PBEsol+DMFT predicts that TaNb (space group P4/mmm) has a calculated bandgap of 0.0 eV.

TASK gives AsIrTe (space group Pca2$_1$) (-0.75% [010] uniaxial strain) a calculated bandgap of 1.2 eV.

MACE-MPA-0 (machine-learned potential) predicts that In$_2$Se$_6$Sn$_3$ (space group P$\bar{3}$1m) has a C$_{44}$ of 16.30 GPa, a Poisson's ratio (Hill) of 0.323, a longitudinal wave speed c$_L$ in a polycrystal of 3.362 km/s, a speed of sound (shear waves, polycrystal) of 1.718 km/s and a θ$_D$ from the mean sound velocity of 187.7 K.

PET-OMat-S (machine-learned potential) predicts that BeHgSe$_5$Zn$_3$ (space group C2) (ordering with Imm2 symmetry, 20% of pairs unlike) has a volume per atom of 24 Å3/atom.

GFN1-xTB (tight binding) gives Bi$_3$SbSeTe$_5$ (space group R3m) (under biaxial strain of +1% in the (0001) plane) an energy relative to the unstrained structure of 1.157 meV per atom and a half-trace of the in-plane stress tensor (compression negative) of 0.619 GPa.

r2SCAN gives NbPd2 (space group Immm) (at 12 GPa) a distance from Nb to its farthest first-shell neighbor of 2.773 Å and a relative volume variation of -4.934 %.

MACE-MPA-0 (machine-learned potential) predicts that Sc4PtCdAlGa (space group R3m) has a volume per atom of 20 Å3/atom.

HSE06 predicts that HfZrZn12In2 (space group I4/mmm) has an enthalpy of formation of 0.0 eV atom⁻¹.

BLYP gives monoclinic Cu2HgSnTe4 (space group C2, No. 5) a volume per atom of 33 Å3/atom.

r2SCAN gives AgPt$_7$ (space group R$\bar{3}$m) a DOS within ~0.2 eV of E$_F$ of 1.505 states/eV per atom.

r2SCAN predicts that Co$_2$Ga$_2$IrMn$_2$Pd (space group P$\bar{4}$m2) has a DOS within ~0.2 eV of E$_F$ of 0.336 states/eV per atom, a spin polarisation near the Fermi level of 20.68 % and a maximum site-projected spin moment of 3.566 μB.

r2SCAN+rVV10 gives Co$_3$Cu$_5$Pt$_4$ (space group P3m1) a net magnetization of 0.5 μB per atom.

HSE06 gives scheelite-type PbWO4 (space group I41/a) (+0.5% uniaxial strain along [001]) a volume per atom of 15 Å3/atom. Experimentally, unstrained PbWO4 (I41/a) has a volume of 14.91 Å³/atom (diffraction).

PBEsol gives ordered Sn$_{0.375}$Ge$_{0.625}$Se (space group Cm) a volume per atom of 23 Å3/atom.

r2SCAN+D3(BJ)-ATM predicts that Au$_6$PdSn (space group I4/mmm) has a volume per atom of 18 Å3/atom.

MS2 predicts that Mg$_2$O$_5$Sc$_2$ (space group P6$_3$/mmc) has a directional harmonic mean hole mass ⟨1/m$_h$*⟩⁻¹ of 1.630 m_0.

r2SCAN gives B$_2$La$_2$N$_2$PdRh (space group C2) a theoretical density of 7.822 g/cm^3, a mean nearest-neighbour distance of 1.904 Å, an a of 5.481 Å, a lattice constant b of 16.43 Å, a lattice parameter c of 7.593 Å and a ∠(a, c) of the conventional cell of 90.02 °.

MACE-MPA-0 (machine-learned potential) gives Cd$_3$Se$_5$Sn$_3$Te (space group P3m1) a C$_{44}$ of 19.83 GPa, a Poisson's ratio (Hill) of 0.337, a longitudinal wave speed c$_L$ in a polycrystal of 3.326 km/s, a speed of sound (shear waves, polycrystal) of 1.649 km/s and a θ$_D$ from the mean sound velocity of 184.8 K.

HSE06 predicts that O$_2$Sn (space group I$\bar{4}$2d) has a calculated minimum direct band gap of 3.922 eV. Experimentally, O2Sn (P42/mnm) has a band gap of 3.6 eV (300 K, optical).

PBEsol gives PtW$_3$ (space group Pm$\bar{3}$n) (under biaxial strain of -1% in the (001) plane) a DOS within ~0.2 eV of E$_F$ of 0.877 states/eV per atom, an energy relative to the unstrained structure of 6.973 meV per atom and a half-trace of the in-plane stress tensor (compression negative) of -7.276 GPa.

SG4 gives MgPb$_3$S$_6$Sn$_2$ (space group P3m1) (under biaxial strain of -1% in the (0001) plane) a volume per atom of 23 Å3/atom.

N12-SX gives a sheet of Ga2Si2P3Br3 a calculated minimum direct band gap of 3.124 eV.

BEEF-vdW gives AgIn$_6$Ni$_4$Pd (space group P2/m) an enthalpy of formation of -0.1 eV atom⁻¹.

HSE06 predicts that Ge$_2$Ru (space group P4/mmm) (remark: doubtful: it includes the strain energy of another functional's geometry) has an enthalpy of formation of -0.3 eV atom⁻¹.